Crystal  Space group  Case  Method  Remark  Result  measured
TaNbO5  Pmn21  +1.6% biaxial strain in the (001) plane  PET-MAD-S 1.6 (machine-learned potential)  -  atomic volume 14.2 Å³/atom  -
tetragonal HfZrO4 (HZO)  No. 115  +1% uniaxial strain along [110]  SCAN  -  electron band mass 0.89 m₀  -
monoclinic GeSi2N4  No. 11  -  PBE  -  lattice constant a 7.813 Å; length of lattice vector b 2.994 Å; c lattice constant 7.850 Å; ρ 3.846 g cm⁻³; mean nearest-neighbour distance 1.763 Å; lattice angle β of the conventional cell 119.7 deg  -
4H-SiC  P63mc  +1.5% biaxial strain in the (0001) plane  LDA  -  atomic volume 10.4 Å³/atom  unstrained SiC (24-layer polytype, R3m): volume 10.37 Å³/atom (diffraction)
tetragonal Sr3ZrRhO7  No. 107  -  SevenNet-0 (machine-learned potential)  -  atomic volume 14.6 Å³/atom  -
BaSr2Nb3O9  P4/mmm  -  SevenNet-0 (machine-learned potential)  -  enthalpy of formation -2.80 eV per atom  -
tetragonal CsScCl4  No. 137  +1% biaxial strain in the (001) plane  PBEsol  doubtful  electron band mass 3.76 m₀  -
orthorhombic CaF2 (calcium fluoride)  No. 62  at 2.5 GPa  LDA  doubtful: it includes the strain energy of another functional's geometry  enthalpy relative to the fluorite phase 14.79 meV/atom  -